Simulation summary

| Crystal | Symmetry | System | Theory | Remark | Result | experimental value |
|---|---|---|---|---|---|---|
| Fe3CoPtNi | P3m1, No. 156 | (11-20)-oriented surface, 7.9 Å film | revPBE | doubtful: it includes the strain energy of another functional's geometry | specific surface energy 2.06 J/m2 | - |
| Ga2NP | R3m, No. 160 | neutral N_i, 28-atom cell, from the pure elements | DFT-LDA | doubtful: it includes the strain energy of another functional's geometry | E_form 1.55 eV | - |
| molybdenum (Mo) | Im-3m, No. 229 | Ru_Mo, 1 in 32 | DFT (PBEsol) | - | near-Fermi-level density of states (DOS, window half-width ≈ 0.4 eV) 0.724 states/eV per atom | - |
| hexagonal tantalum disilicide | - | (0001)-oriented surface, 10.9 Å film | PET-MAD-S 1.6 (machine-learned potential) | - | specific surface energy 2.25 J/m2 | - |
| NbSiC2 | P63mc, No. 186 | - | r2SCAN meta-GGA | - | near-Fermi-level density of states (DOS, window half-width ≈ 0.4 eV) 0.380 states/eV per atom | - |
| YNi2Ge2 | I4/mmm, No. 139 | - | DFT (PBE) | - | unit-cell parameter a 4.073 Å; lattice parameter c 9.816 Å | a = 4.043, c = 9.763 Å (CeAl2Ga2 type) |
| aluminum(III) oxide (Al2O3) | R3m, No. 160 | (11-20)-oriented surface, 4.5 Å film | DFT (PBEsol) | - | specific surface energy 1.61 J/m2 | Al2O3 (phase not stated): mean surface energy 0.905 J/m² (polycrystal) |
| barium monosulfide (BaS) | P63/mmc, No. 194 | (11-20)-oriented surface, 10.9 Å film | WC | - | IP 3.58 eV | BaS (cubic, Fm-3m): ionisation energy 4.9 eV (298 K, photoelectric threshold) |
| In2Te5 | I4/m | - | HSE06 hybrid DFT | - | computed VBM–CBM gap 1.47 eV | - |
| wurtzite MgO | P63mc | neutral O interstitial, 48-atom cell | HSE06@PBE | - | computed largest E_g near the Fermi energy 5.064 eV; computed energy gap between occupied and unoccupied states 5.064 eV | undoped MgO (rock-salt, Fm-3m): band gap 8.0 eV (approximate value) |
| ordered W0.5Mo0.5B2 | P-3m1, No. 164 | neutral V_Mo, 48-atom cell, from the pure elements | DFT (PBE) | doubtful: it includes the strain energy of another functional's geometry | E_form 2.78 eV | - |
| aluminium nitride (AlN) | - | ultrathin sheet | rSCAN | - | IP 5.62 eV | - |
| B1 common salt | - | (001)-oriented surface, 14.0 Å film | r2SCAN meta-GGA | doubtful | shortest interatomic distance 2.743 Å | - |
| fcc iridium | Fm-3m, No. 225 | neutral V_Ir, 27-atom cell, from the pure elements | DFT (PBE) | doubtful: it includes the strain energy of another functional's geometry | E_form 1.71 eV | Ir (Fm-3m): vacancy formation energy 1.97 eV |
| HfZr2Se6 | - | ultrathin sheet | HSE06 hybrid DFT | - | E_vac − E_CBM 4.92 eV | - |
| Si4CGe3 | R3m, No. 160 | neutral V_Ge (site 2 of 3), 32-atom cell, from the pure elements | SevenNet-l3i5 (machine-learned potential) | - | E_form 1.63 eV | - |
| hcp Sc | P63/mmc | (0001) surface, 15.3 Å film | DFT (PBE) | doubtful: it includes the strain energy of another functional's geometry | specific surface energy 1.29 J/m2 | - |
| SnCuO2 | P4mm, No. 99 | - | PBE+D3(BJ) | - | near-Fermi-level density of states (DOS, window half-width ≈ 0.2 eV) 0.436 states/eV per atom; Fermi velocity averaged over the Fermi surface 3.379 10⁵ m/s | - |
| stishovite (SiO2) | P42/mnm | (100) surface, 12.7 Å film | DFT (PBEsol) | doubtful: it includes the strain energy of another functional's geometry | specific surface energy 1.29 J/m2 | SiO2 (amorphous): mean surface energy 0.26 J/m² (296 K, total surface energy, anhydrous, heat of solution) |
| Cu3Au-type VPt3 | - | neutral H_i, 32-atom cell, Pt-rich | r2SCAN meta-GGA | doubtful: it includes the strain energy of another functional's geometry | E_form 0.62 eV | - |
| La2GaAlO6 | R-3 | Ge substituting for Ga, 1 in 4 | DFT (PBE) | - | total magnetic moment per cell 0.999 Bohr magnetons; max. atomic spin moment m_s 0.343 Bohr magnetons | - |
| niobium monoarsenide (NbAs) | I41md, No. 109 | (100)-oriented surface, 8.6 Å film | DFT-LDA | - | vacuum work function 4.82 eV | - |
| tellurium (Te) | P4/mmm, No. 123 | - | DFT (PBEsol) | - | unit-cell parameter a 3.151 Å; lattice parameter c 3.149 Å; ρ 6.779 g/cm^3; ⟨d_NN⟩ 3.149 Å; mean bond length at the Te site for 6-fold coordination 3.150 Å | Te (A8, P3121): density 6.2 g/cm³ (293 K) |
| ordered Mg0.5Cd0.5O | P-4m2, No. 115 | In_Mg, 1 in 8 | DFT (PBEsol) | - | computed largest E_g near the Fermi energy 0.750 eV; computed energy gap between occupied and unoccupied states 0.000 eV | - |
| fcc nickel | - | - | vdW-DF-cx | - | near-Fermi-level density of states (DOS, window half-width ≈ 0.4 eV) 1.536 states/eV per atom; spin polarization near the Fermi level -64.80 %; max. atomic spin moment m_s 0.628 Bohr magnetons | ordered moment 0.62 μB (for Ni, neutron scattering) |
| SnPt2Se6 | C2/m, No. 12 | ultrathin sheet, 2 layers | PBE+D3(BJ) | - | ⟨d_NN⟩ 2.540 Å; thickness t measured between outermost atomic centres 8.397 Å; average spacing between adjacent layers 5.370 Å | - |
| ordered LiZnP0.5As0.5 | R3m, No. 160 | (11-20)-oriented surface, 8.3 Å film | DFT-LDA | - | E_vac − E_CBM 3.05 eV | - |
| Cu2CdSn | P-6m2, No. 187 | (11-20)-oriented surface, 4.2 Å film | DFT (PBE) | - | near-Fermi-level density of states (DOS, window half-width ≈ 0.2 eV) 0.683 states/eV per atom | - |
| zinc-blende Si0.5Ge0.5 | - | - | WC | - | polycrystalline shear modulus in the Voigt-Reuss-Hill approximation 55.83 GPa; Young's modulus (Voigt–Reuss–Hill average) 136.4 GPa; mixing energy relative to Si and Ge in the Fd-3m structure 26.48 meV atom⁻¹; VRH Poisson's ratio 0.222; isotropic aggregate V_P 6.327 km/s; polycrystalline shear wave velocity 3.783 km/s | - |
| ordered ReNi2Ga0.5Al0.5 | C2/m, No. 12 | (100)-oriented surface, 3.5 Å film | r2SCAN meta-GGA | - | near-Fermi-level density of states (DOS, window half-width ≈ 0.2 eV) 1.196 states/eV per atom | - |
| Cd3F2Br2Cl2 | Fmmm | - | DFT (PBE) | - | ρ 3.760 g/cm^3; ⟨d_NN⟩ 2.401 Å; unit-cell parameter a 8.576 Å; unit-cell parameter b 10.78 Å; lattice parameter c 11.58 Å; mean bond length at the Br site for 3-fold coordination 2.814 Å | - |
| ordered Mg0.2Zn0.8O | R3m, No. 160 | Mn_Zn (site 4 of 4), 1 in 12 | DFT (PBE) | - | total magnetic moment per cell 4.936 Bohr magnetons; max. atomic spin moment m_s 4.281 Bohr magnetons | - |